PBEsol gives wurtzite ZnO in P63mc (+2.4% biaxial strain in the (0001) plane) a m_e* of 0.13 m0. When unstrained ZnO (P63mc) is measured, the electron mass is 0.24 mₑ.
r2SCAN gives ZrNbN in P3m1 a formation enthalpy of -1.16 eV/atom.
PET-OMAD-S (machine-learned potential) predicts that rock-salt tantalum(IV) carbide in #225 (at 2 GPa) has a polycrystalline longitudinal sound velocity of 5.981 km/s, a transverse wave speed c_T in a polycrystalline solid of 3.279 km/s and a Debye temperature from elastic constants of 491.3 K. When TaC (NaCl type, Fm-3m) at ambient pressure is measured, the Debye temperature is 572 K (from elastic constants).
PBEsol gives hexagonal WC in P-6m2 a basal-plane ρ_e-ph at room temperature of 11.08 μΩ cm, a c-axis electron-phonon resistivity at room temperature of 11.22 μΩ cm, an electron-phonon coupling parameter of 0.155 and an average distance an electron travels between collisions at room temperature of 25.12 nm. As measured, it has a resistivity of 20 μΩ cm (hexagonal, 293 K) and a resistivity of 19.2 μΩ cm (printed as conductivity).
PBE predicts that Co2 Ru1 Ta1 in #123 has a formation enthalpy of -0.21 eV/atom.
PBEsol gives shandite-type Ni3Sn2S2 a ρ_calc of 7.168 g/cm^3, an average nearest-neighbor distance of 2.315 Å, a cell length a of 5.425 Å, a lattice constant c of 13.02 Å and an average distance from the Ni site to its 2 nearest neighbors of 2.163 Å. In the lab, Ni3Sn2S2 (R-3m) shows a density of 6.97 g/cm³ (rhombohedral, calculated from X-ray cell) and a = 5.464, c = 13.196 Å (diffraction).
GW (G₀W₀@PBE) gives Al2 In1 P2 Sb1 in #119 a calculated E_g^dir of 1.632 eV.
WC gives zinc-blende cadmium(II) telluride in #216 (-1.2% biaxial strain in the (001) plane) a hole conductivity effective mass (directional harmonic mean) of 0.131 m0. As measured, unstrained CdTe (zincblende, F-43m) has a hole mass of 0.75 m_e (300 K).
PBEsol predicts that fluorite-type PtGa2 (+1.12% shear strain between [110] and [001]) has an average nearest-neighbor distance of 2.560 Å, a d_min(Pt–first shell) of 2.560 Å and a longest Pt bond length in the first coordination shell of 2.567 Å.
PET-MAD-S 1.6 (machine-learned potential) gives w-aluminium nitride (+1.5% uniaxial strain along [1-100]) a ΔE vs. the undeformed cell of 2.459 meV/atom and an axial stress under uniaxial loading (tensile positive) of 4.961 GPa.
PET-MAD-S 1.6 (machine-learned potential) predicts that 2H-LiNbS2 in P63/mmc (-1% uniaxial strain along [0001]) has a volume per atom of 15.8 Å^3/atom. Experimentally, unstrained LiNbS2 (P63/mmc) has a volume of 15.49 Å³/atom (diffraction).
SevenNet-l3i5 (machine-learned potential) predicts that Ca1 Ga1 O1 in #129 has a volume per atom of 16.2 Å^3/atom.
PW91 gives ScSe (scandium monoselenide) in #194 a bulk elastic modulus of 82 GPa.
PBEsol gives C2 Ta3 V1 in #156 a formation enthalpy of -0.60 eV/atom.
PET-OMAD-S (machine-learned potential) gives 4H-Ge in P63/mmc (remark: without LO-TO splitting) a top zone-centre optical mode of 284 cm⁻¹. As measured, Ge (diamond, Fd-3m) has a highest zone-centre phonon of 300.7 cm⁻¹ (single crystal, 298 K, Raman scattering).
PET-OMat-S (machine-learned potential) gives B19 TiPt a volume per atom of 15.7 Å^3/atom. In the lab, TiPt (Pm-3m) shows a volume of 16.26 Å³/atom (diffraction).
r2SCAN gives cubic dirubidium selenide (-1.5% biaxial strain in the (001) plane) a volume per atom of 42.7 Å^3/atom. Experimentally, unstrained Rb2Se (Fm-3m) has a volume of 42.97 Å³/atom (diffraction).
PBE gives Ca1 N2 Zn2 in #164 a m_e* of 0.10 m0.
r2SCAN+rVV10 gives rock-salt calcium monosulfide in #225 (-2% uniaxial strain along [001]) (remark: doubtful) a m_e* of 0.41 m0.
SevenNet-l3i5 (machine-learned potential) gives Al1 C1 Nb1 W1 in #187 a formation enthalpy of -0.29 eV/atom.
PET-OMAD-S (machine-learned potential) gives Mg2 Sb2 Sr1 in #12 a bulk elastic modulus of 38 GPa.
PET-OMat-S (machine-learned potential) gives Hf1 N3 Sn1 Ti1 in #107 a bulk elastic modulus of 149 GPa.
PBE gives ordered LaSb0.5P0.5 in #123 a ΔE_mix vs. Fm-3m LaP and Fm-3m LaSb of 92.55 meV/atom.
PET-OMAD-S (machine-learned potential) predicts that Al1 B1 N2 in #160 (+0.5% uniaxial strain along [0001]) has a ΔE vs. the undeformed cell of 0.364 meV/atom and an axial stress under uniaxial loading (tensile positive) of 2.957 GPa.